Benchmark for Au3Zn (Cmce)

Volume
- calculated, r2SCAN meta-GGA: 16.62 Å³/atom
- calculated, r2SCAN+rVV10: 16.34 Å³/atom
- calculated, DFT (PBE): 17.11 Å³/atom
- experiment: 16.26 Å³/atom (diffraction)